Simulation summary

r2SCAN run on Cu2CdTiS4 (space group No. 121), (100)-oriented surface, 5.4 Å thick film finished: ionization potential (IP) = 6.12 eV
PBE run on CdZn4Se5 (space group No. 119), (100)-oriented surface, 6.1 Å thick film finished: ionization potential (IP) = 5.57 eV
PBEsol run on CsBrF6 (space group R-3), (11-20) surface, 8.0 Å film finished: ionization potential (IP) = 8.37 eV
HSE06@PBE run on BiSbSeTe2 (space group No. 160), atomically thin sheet, 1-layer (remark: doubtful) finished: ionization potential (IP) = 5.34 eV
RPBE run on zinc-blende GaP, (110)-oriented surface, 5.8 Å thick film finished: ionization potential (IP) = 5.40 eV; vs observed: ionisation energy = 6.01 eV ((110) face)
PBEsol run on hexagonal-diamond Ge (space group P63/mmc), (10-11) surface, 10.7 Å film, hydrogen-capped finished: ionization potential (IP) = 4.36 eV
LDA run on Y2GeI2 (space group R-3m), sheet, 3 layers finished: ionization potential (IP) = 4.72 eV
PBE+D3(BJ) run on GaAlSb2 (space group R3m), (11-20) surface, 4.4 Å film finished: ionization potential (IP) = 4.87 eV
PBE0+D3(BJ) run on wurtzite AgBr, (11-20)-oriented surface, 4.4 Å thick film finished: ionization potential (IP) = 7.06 eV; vs observed: AgBr (Fm-3m): ionisation energy = 6 eV (photoemission threshold)
HSE06@PBE run on Na2PS3 (space group No. 12), (110)-oriented surface, 16.7 Å thick film finished: ionization potential (IP) = 5.71 eV
PBEsol run on chalcopyrite AgGaS2, (110)-oriented surface, 4.0 Å thick film finished: ionization potential (IP) = 6.33 eV
LDA run on MoSeTe (space group R3m), sheet, 1 layer (remark: doubtful) finished: ionization potential (IP) = 5.57 eV
PBEsol run on Sn2SiGe3 (space group No. 8), (010)-oriented surface, d_slab = 6.3 Å, hydrogen termination finished: ionization potential (IP) = 4.63 eV
PBE run on Sb4S3Te3 (space group No. 12), (010)-oriented surface, 4.1 Å thick film finished: ionization potential (IP) = 5.22 eV
PW91 run on Sb2Te3, atomically thin sheet finished: ionization potential (IP) = 4.88 eV
optB86b-vdW run on SrCuO2 (space group Cmcm), (001) surface, 4.0 Å film finished: ionization potential (IP) = 4.42 eV
PBE+D4 run on Bi2Te3 (space group No. 166), atomically thin sheet, 3L finished: ionization potential (IP) = 4.92 eV; vs observed: Bi2Te3 (R-3m): ionisation energy = 5.3 eV (photoemission threshold)
PBE+D3(BJ) run on HfSSe (space group P-3m1), sheet, 4 layers finished: ionization potential (IP) = 5.69 eV
PBE+D3(BJ) run on InGaSeTe (space group No. 160), atomically thin sheet, 2L (remark: doubtful) finished: ionization potential (IP) = 4.84 eV
PBEsol+D3(BJ) run on rhombohedral LaOF, (0001)-oriented surface, 6.7 Å thick film finished: ionization potential (IP) = 5.61 eV
PW91 run on wurtzite MgSe, (11-20)-oriented surface, 4.2 Å thick film finished: ionization potential (IP) = 6.40 eV
rev-vdW-DF2 run on W3S3TeSe2 (space group No. 8), atomically thin sheet, 1-layer (remark: doubtful) finished: ionization potential (IP) = 6.04 eV
r2SCAN run on TlGaSe2 (space group No. 140), (100)-oriented surface, 7.8 Å thick film finished: ionization potential (IP) = 5.93 eV
PBEsol run on AlTaO4 (space group P2/c), (001) surface, 7.3 Å film finished: ionization potential (IP) = 6.68 eV
PBEsol run on ScAlN2 (space group P4/mmm), (110) surface, 8.7 Å film finished: ionization potential (IP) = 3.74 eV
PBEsol run on SnSi2Ge3 (space group No. 156), (11-20)-oriented surface, d_slab = 8.1 Å, hydrogen termination finished: ionization potential (IP) = 4.51 eV
PBE run on ZrTiS4 (space group No. 11), (010)-oriented surface, 7.5 Å thick film finished: ionization potential (IP) = 6.50 eV
HSE06@PBE run on CdZnTe2 (space group No. 160), (11-20)-oriented surface, 6.8 Å thick film finished: ionization potential (IP) = 5.74 eV
PBE run on SrSnSe2 (space group R-3m), (11-20) surface, 8.8 Å film finished: ionization potential (IP) = 4.09 eV
PBE run on anticotunnite Na2S, (010)-oriented surface, 10.8 Å thick film finished: ionization potential (IP) = 4.11 eV
WC run on hexagonal ZnS, (10-10)-oriented surface, 13.1 Å thick film finished: ionization potential (IP) = 5.99 eV; vs observed: ZnS (phase not stated): ionisation energy = 7.5 eV (photothreshold)
r2SCAN run on Rb2ClI (space group No. 123), (110)-oriented surface, 11.7 Å thick film finished: ionization potential (IP) = 5.45 eV